Computed values

## Be2AlGaSi2N6 (P1, #1)
r2SCAN results
m_e*: 0.38 mₑ

## Rb2Ag2ZrSe4 (C222, #21), at 4 GPa
PBEsol results
m_e*: 0.47 mₑ

## ordered Hg0.2Cd0.8Te (R3m, #160)
PET-MAD-S 1.6 (machine-learned potential) results
remark: without LO-TO splitting
highest optical phonon frequency at Γ: 158 cm-1

## Ni4Cu3 (I4/mmm, #139), +1.5% biaxial strain in the (001) plane
HISS results
calculated bandgap: 0.00 eV

## MnIr2Al3 (P4/mmm, #123)
PBEsol+SOC results
calculated bandgap: 0.00 eV

## ZrVSi (P-62m, #189)
SevenNet-l3i5 (machine-learned potential) results
remark: doubtful: it relaxed to a cell whose proportions differ from the given one's by over 8%
atomic volume: 16.5 Å³ per atom
experimental value: ZrVSi (P4/nmm): volume 16.41 Å³/atom (diffraction)

## Bi6Se4S2Te3 (C2/m)
r2SCAN+D3(BJ) results
atomic volume: 30.3 Å³ per atom

## ErFeC2 (Amm2)
PBEsol results
remark: doubtful
magnetic moment per atom: 0.71 Bohr magnetons per atom

## Rb2InGaAs2O (Cm, #8), at 3 GPa
r2SCAN results
atomic volume: 24.1 Å³ per atom

## Pd12NiSn3 (P4/mmm, #123)
MACE-MPA-0 (machine-learned potential) results
ΔH_f: -0.37 eV/atom

## ZrAlNi6 (P4/mmm, #123)
PBEsol results
bulk modulus B_0: 197 GPa

## Ca2Zr2S3O3 (Fmm2, #42)
PBEsol results
ρ: 3.827 g/cm3
mean nearest-neighbour (NN) spacing: 2.240 Å
cell parameter a: 8.725 Å
unit cell dimension b: 10.22 Å
unit-cell edge length c: 7.917 Å
average nearest-neighbor distance at the 2-coordinate Zr site: 2.012 Å